Simulation summary

Ta3B2 [P4/mbm, No. 127], (100) face, 12.4 Å film
functional: GGA-PBE
density of states within about 0.2 eV of the Fermi level: 0.493 states/eV per atom

Ti2GeSi3 [P2/c, No. 13], (001) face, 6.4 Å film
functional: GGA-PBE
density of states within about 0.2 eV of the Fermi level: 0.836 states/eV per atom

AlSb [Cmcm, No. 63], (100) face, 8.2 Å film
functional: GGA-PBEsol
remark: doubtful
density of states within about 0.2 eV of the Fermi level: 0.502 states/eV per atom

δ-TiH2 [Fm-3m], (110) surface, 7.7 Å film
functional: AM05
density of states within about 0.2 eV of the Fermi level: 0.489 states/eV per atom

EuGe2-type BaSi2
functional: GGA-PBE
density of states within about 0.2 eV of the Fermi level: 0.342 states/eV per atom
mean Fermi velocity: 5.686 10⁵ m/s

Au [Fm-3m, No. 225], (001) face, 6.2 Å film
functional: GGA-PBEsol
density of states within about 0.2 eV of the Fermi level: 0.312 states/eV per atom

WNi, (110)-cut slab, about 9 Å thick, with Mn for the outermost W
functional: GGA-PBE
density of states within about 0.2 eV of the Fermi level: 0.971 states/eV per atom
spin polarisation near the Fermi level: 0.27 %
largest spin moment on one atom: 3.537 μB

hexagonal FeGe [P6/mmm]
functional: LDA
density of states within about 0.2 eV of the Fermi level: 0.837 states/eV per atom
spin polarisation near the Fermi level: -54.77 %
largest spin moment on one atom: 1.386 μB
experiment: ordered moment = 1.7 μB (for Fe, roughly)